Calculated properties

Task: estimate the HSE06@PBE result for LuAP (LuAlO₃) (space group P6₃/mmc, no. 194) (-1% biaxial strain in the (10-10) plane).
Answer: calculated smallest direct gap 5.905 eV

Task: estimate the HSE06+D3(BJ) result for Ga₃Al₂N₅ (space group I-4m2, no. 119) (+2% uniaxial strain along [100]).
Answer: calculated smallest direct gap 3.477 eV
When Al0.4Ga0.6N (alloy, wurtzite, P63mc) is measured, the band gap is 4.22 eV (film, 295 K, optical transmission).

Q: What does PW91 give for InAlO₃ (space group P6₃/mmc, no. 194) (on the lattice of InGaO3)?
A: The calculated smallest direct gap is 1.805 eV.

Task: estimate the PBE0@PBE result for BaBiS₂F (space group P4/nmm, no. 129) (remark: doubtful: the k-points may have missed a band edge, or a crossing of bands).
Answer: calculated smallest direct gap 1.970 eV

Task: estimate the PBE0+D3(BJ)-ATM result for Y₂ScInN₄ (space group Cm, no. 8) (-2% biaxial strain in the (001) plane).
Answer: calculated smallest direct gap 3.150 eV

Q: What does PBE0@PBE give for In8SnSiO16 (space group P-1) (at 6 GPa)?
A: The calculated smallest direct gap is 3.586 eV.

Q: What does HSE06@PBE give for La3ReO8 (space group Cmcm) (+1.12% shear strain between [010] and [100])?
A: The calculated smallest direct gap is 3.442 eV.

Task: estimate the mBJ result for Bi2ScAlO6 (space group P4/mmm).
Answer: calculated smallest direct gap 2.175 eV

Task: estimate the DFT (PBE) result for Mg₄ZnCdO₆ (space group Pm, no. 6) (-0.5% biaxial strain in the (001) plane).
Answer: calculated smallest direct gap 2.549 eV

Q: What does HSE06@PBE give for Li2TaNbO6 (space group R-3)?
A: The calculated smallest direct gap is 5.013 eV.

Q: What does HSE06@PBE give for a sheet of gallium telluride (GaTe)?
A: The calculated smallest direct gap is 2.735 eV.

Task: estimate the hybrid DFT (HSE06) result for PbAl₂ZrO₆ (space group P4/mmm, no. 123).
Answer: calculated smallest direct gap 3.973 eV

Task: estimate the rev-vdW-DF2 result for YIn₃Al₂N₆ (space group Cm, no. 8).
Answer: calculated smallest direct gap 0.896 eV

Q: What does DFT (PBE) give for SnWO5 (space group Pm)?
A: The calculated smallest direct gap is 1.099 eV.

Q: What does DFT-LDA give for InB₇N₈ (space group Imm2, no. 44)?
A: The calculated smallest direct gap is 0.424 eV.

Task: estimate the DFT (PBEsol) result for Pb₃Si₃N₈ (space group R3, no. 146).
Answer: calculated smallest direct gap 0.360 eV

Task: estimate the HSE06@PBE result for Ga₃AlPAs₃ (space group Amm2, no. 38) (+0.8% uniaxial strain along [010]).
Answer: calculated smallest direct gap 1.394 eV

Task: estimate the r²SCAN0 result for AlGa₃Sb₄ (space group P3m1, no. 156) (at 2 GPa).
Answer: calculated smallest direct gap 1.700 eV

Task: estimate the PBE+D3(BJ) result for Mo₂S₃Se (space group P3m1, no. 156) (+1.5% uniaxial strain along [1-100]).
Answer: calculated smallest direct gap 1.245 eV

Task: estimate the LDA+U result for Cd₄Zn₂S₅Te (space group P3m1, no. 156) (remark: doubtful: the gap is so narrow that the bands may be crossed or inverted).
Answer: calculated smallest direct gap 0.076 eV

Task: estimate the vdW-DF-cx result for LiNb₂AgO₆ (space group R32, no. 155) (+2% uniaxial strain along [0001]).
Answer: calculated smallest direct gap 1.321 eV

Task: estimate the DFT (PBE) result for YH₃O₃ (space group P6₃, no. 173) (remark: doubtful).
Answer: calculated smallest direct gap 3.835 eV

Task: estimate the DFT (PBE) result for LiCuBr₂ (space group P-4m2, no. 115).
Answer: calculated smallest direct gap 1.830 eV

Task: estimate the hybrid DFT (HSE06) result for KLaZr2O6 (space group Pmm2).
Answer: calculated smallest direct gap 5.076 eV

Q: What does LDA+SOC give for WSTe (space group R3m, no. 160)?
A: The calculated smallest direct gap is 1.226 eV.

Q: What does DFT (PBE) give for Sn3GeO8 (space group Immm) (-1.5% uniaxial strain along [010])?
A: The calculated smallest direct gap is 0.735 eV.

Task: estimate the GLLB-SC result for zirconia (ZrO₂) (space group P4₂/nmc, no. 137) (+1.5% biaxial strain in the (110) plane).
Answer: calculated smallest direct gap 7.183 eV
In the lab, ZrO2 (tetragonal, P42/nmc) shows a smallest direct gap of 5.87 eV (film, nanostructure, 5 nm layers in Al2O3 nanolaminate, Al2O3 absorption subtracted, optical transmission and reflection).

Task: estimate the hybrid DFT (HSE06) result for InGaAs₂ (space group P3m1, no. 156).
Answer: calculated smallest direct gap 0.429 eV
As measured, Ga0.5In0.5As (alloy, F-43m) has a band gap of 0.75 eV.

Q: What does B3LYP give for CsBa₂PI₂ (space group P-6m2, no. 187) (+2.25% shear strain between [0001] and [11-20])?
A: The calculated smallest direct gap is 2.389 eV.

Q: What does hybrid DFT (HSE06) give for cassiterite (tin dioxide)?
A: The calculated smallest direct gap is 2.840 eV.
Experiment gives it a band gap of 3.5 eV (rutile).

Task: estimate the PBE+SOC result for a sheet of germanium telluride (GeTe).
Answer: calculated smallest direct gap 0.704 eV

Task: estimate the DFT (PBE) result for barium bromide (BaBr₂) (space group Pnma, no. 62) (on the lattice of BaI2).
Answer: calculated smallest direct gap 4.013 eV